Crystal; Symmetry; System; Theory; Remark; Result; lab value
CuO; P42/mmc; -1.2% uniaxial strain along [001]; PBE; -; "density of states within about 0.2 eV of the Fermi energy 0.546 states/eV per atom; Fermi-surface average of vF 3.038 10⁵ m/s; total energy per atom referenced to zero strain 1.256 meV atom⁻¹; uniaxial tensile stress (negative in compression) -2.765 GPa"; -
Y2CdP2Br2; R3m; +1.5% biaxial strain in the (0001) plane; r2SCAN; -; mean atomic volume 29.9 Å³/atom; -
SnSi2O6; C2; at 4 gigapascals; LDA; -; calculated minimum direct band gap 3.526 eV; -
VZrS2Se2; P-3m1; (0001) plane strained biaxially by +1.5%; PBE; -; total magnetic moment per atom 0.19 μB/atom; -
wurtzite ZnTe; P63mc; +0.8% biaxial strain in the (0001) plane; PBE; without LO-TO splitting; ω_max(Γ) 168 cm⁻¹; unstrained ZnTe (zinc blende, F-43m): highest zone-centre phonon 177 cm⁻¹ (single crystal, 300 K, off-resonance Raman)
TaNb2WC4; R3m; -; PET-OMAD-S (machine-learned potential); without LO-TO splitting; ω_max(Γ) 696 cm⁻¹; -
L12 Ni3Pt; Pm-3m; -; r2SCAN; -; total magnetic moment per atom 0.73 μB/atom; "saturation moment per atom 0.38 μB (Cu3Au type (L1_2), ordered, annealed, ordered; extrapolated to 0 K)"
K2PbSnICl5; Pmmm; -; PBE; -; "calculated density 3.037 g/cm^3; ⟨dNN⟩ 3.034 angstrom; unit-cell edge length a 5.614 angstrom; b-axis lattice constant 6.142 angstrom; c-axis lattice parameter 11.23 angstrom; ⟨dNN⟩ (K site, 12-fold coordination) 4.102 angstrom"; -